Calculations on PdRh4Si2 (space group R-3m, rhombohedral) with MACE-MPA-0 (machine-learned potential) yield a volume of 14.4 A^3/atom.
With rigid-ion Morse (force field), we obtain for Sc2Sr2O5 (space group P4/mmm, tetragonal) ((100) in-plane biaxial strain of -2.25%) a volume of 14.5 A^3/atom.
With rVV10, we obtain for C2H5Cl (space group P21/c, monoclinic) a volume of 10.0 A^3/atom. Measurements on it find a volume of 11.05 Å³/atom (120 K, diffraction).
Calculations on NbKO3 (space group P4mm, tetragonal) with WC yield a volume of 12.8 A^3/atom. As measured, it has a volume of 12.98 Å³/atom (diffraction).
With SOGGA11, we obtain for Al2Os3Cr (space group Cmmm, orthorhombic) (remark: doubtful) a volume of 13.6 A^3/atom.
With r²SCAN, we obtain for CoB (space group I41/amd, tetragonal) ((001) in-plane biaxial strain of -1%) a volume of 7.6 A^3/atom. Measurements on unstrained CoB (Pnma) find a volume of 7.86 Å³/atom (diffraction).
Calculations on CuMoNbTi (space group Pmmm, orthorhombic) ((001) in-plane biaxial strain of +0.5%) with SevenNet-l3i5 (machine-learned potential) yield a volume of 15.8 A^3/atom.
Calculations on Al2B6N5P3 (space group P3m1, trigonal) (+2% [1-100] uniaxial strain) with SevenNet-0 (machine-learned potential) yield a volume of 9.2 A^3/atom.
With PBEsol, we obtain for epsilon-Ni3N ((10-10) in-plane biaxial strain of +3%) a volume of 9.8 A^3/atom.
With LDA, we obtain for SrAl2PtO6 (space group R-3) a volume of 12.5 A^3/atom.
With vdW-DF2, we obtain for Al5As4Sb (space group I-4) (+2.25% uniaxial strain along [001]) a volume of 26.4 A^3/atom.
Calculations on CoZrLiSi (space group P-43m, cubic) with MACE-MPA-0 (machine-learned potential) yield a volume of 13.4 A^3/atom.
Calculations on Mo3Ti5 (space group P4/mmm, tetragonal) (-0.75% [001] uniaxial strain) with PBEsol yield a volume of 15.7 A^3/atom.
With PBEsol, we obtain for Zn2CaO3 (space group Immm, orthorhombic) a volume of 11.5 A^3/atom.
Calculations on Ca3In3Sn2VO14 (space group P321) with PBEsol yield a volume of 14.1 A^3/atom.
With r²SCAN, we obtain for Zn2Cs2SbP (space group Pmma, orthorhombic) a volume of 32.4 A^3/atom.